First-principles data

Compound; Symmetry; Case; experimental value; Theory; Remark; Result
KCl2; C2/m; -; -; PET-OMAD-S (machine-learned potential); -; average volume per atom 31.0 Å³/atom
RbIO3; R3c; -; -; PBEsol; doubtful: it relaxed to a cell whose proportions differ from the given one's by over 8%; highest Γ-point phonon frequency of the simulation cell 759.4 cm-1
Sc3Sb2Se; P-3m1, No. 164; on the lattice of Y3Sb2Se; -; PBEsol; -; "phonon resistivity ρph perpendicular to c at T = 300 K 51.38 μΩ·cm; phonon contribution to the c-axis resistivity at 300 K 69.15 μΩ·cm; electron-phonon coupling parameter 0.371; electronic MFP λe (T = 300 K) 4.564 nm"
BaCaBO3F; P-6, No. 174; -; -; SevenNet-l3i5 (machine-learned potential); -; bulk elastic modulus 69 GPa
CsKTeBr4I2; I-4m2, No. 119; -; -; LDA; -; electron band mass 0.34 mₑ
ZnAl4As4S; R3m; +2.4% biaxial strain in the (0001) plane, other dimensions held; -; HSE06; -; calculated energy gap 2.18 eV
BeZn3Se2STe; Cm; -; -; PBEsol; -; static dielectric constant ε0 10.0
InGaP2; R3m, No. 160; on the lattice of InGaAs2; unstrained Ga0.5In0.5P (alloy, F-43m): band gap = 1.92 eV (298 K, totally disordered alloy, near 1:1 Ga:In); HISS; -; calculated energy gap 1.41 eV
PdGe2TeS4Se; P1, No. 1; on the lattice of PdPt2TeS4Se; -; rev-vdW-DF2; -; calculated energy gap 0.00 eV
Al4S4TeSe; Cm, No. 8; -3% biaxial strain in the (100) plane; -; r2SCAN+rVV10; -; calculated minimum direct energy gap 1.412 eV
RbCsAgAu3P2; Cm; -; -; TM; -; ΔEf -0.18 eV per atom
α-molybdenum(IV) telluride; -; -; smallest direct gap = 1.06 eV (roughly, as the A exciton's energy, at an unstated temperature, by spectroscopic ellipsometry, on exfoliated multilayer flakes); r2SCAN+rVV10; -; calculated minimum direct energy gap 1.085 eV
Ba2YO4; I4/mmm; on the lattice of Ba2InO4; -; HSEsol; -; calculated energy gap 0.00 eV
TiWCu; P4/nmm, No. 129; +3.6% biaxial strain in the (110) plane, other dimensions held; -; r2SCAN; -; resistivity ρ at 300 K 19.4 μΩ·cm
ScPt2Zn; I4/mmm; -2.25% uniaxial strain along [100]; -; r2SCAN+SOC; -; average volume per atom 15.5 Å³/atom
LiYNiSi; F-43m; -; -; r2SCAN; -; lowest zone-center optical phonon frequency (negative if imaginary) 164.3 cm-1